Computed values

crystal	symmetry	system	theory	remark	result	lab value
Ca1 P2 Zn2	#164	structure relaxed at the r²SCAN level	QSGW with the vertex	-	computed minimum direct energy gap 2.21 eV	-
rock-salt KBr	#225	-	DFT-LDA	of the electrons alone, at long wavelengths	optical refractive index 1.66; double refraction 0.000	refractive index 1.539 (at 1701.2 nm, 295.15 K)
H3 O6 Rb1 Se2	#19	-	r2SCAN meta-GGA	-	a-axis lattice constant 5.941 Å; b lattice parameter 6.268 Å; lattice constant c 17.840 Å	a = 5.899, b = 6.243, c = 17.909 Å (diffraction, on the paper's own axes)
CsCl-type CsI	#221	structure from r2SCAN with the rVV10 vdW correction	r²SCAN with spin-orbit coupling, by independent particles and with the shift to HSE06's gap	-	high-frequency dielectric constant ε∞ 3.37	electronic permittivity 3 (table mostly at 300 K)
F3 Mg1 Na1	#62	-	r²SCAN+rVV10	-	single-crystal elastic constant C33 130 GPa; single-crystal elastic constant C44 42.1 GPa; single-crystal elastic constant C66 49.7 GPa	-
hexagonal close-packed Y	-	-	r²SCANh	-	total magnetic moment per atom 0.75 Bohr magnetons per atom	-
ferroelectric LiNbO3	-	-	HSEsol	-	volume per atom 10.3 Å^3/atom	volume 10.61 Å³/atom (293 K, diffraction)
sulvanite Cu3NbSe4	#215	-	HSEsol	-	a-axis lattice constant 5.640 Å	a = 5.654 Å (powder)
Ag2 Ba1 S4 Sn1	#23	-	RPBE	-	ΔHf -0.75 eV per atom	-
Cl3 Cs1 In1	#87	structure from r2SCAN with the rVV10 vdW correction	CAM-B3LYP	-	computed VBM–CBM gap 5.20 eV	optical gap 3.0 eV (charge-ordered distorted double perovskite, 300 K, optical absorbance)
B6 Y1	#221	-	LAK	-	volume per atom 9.8 Å^3/atom	-
rhombohedral GaF3	-	structure relaxed at the r²SCAN level	G0W0@r²SCAN, plus r²SCAN's shift by spin-orbit coupling	-	computed VBM–CBM gap 10.19 eV	band gap 9.8 eV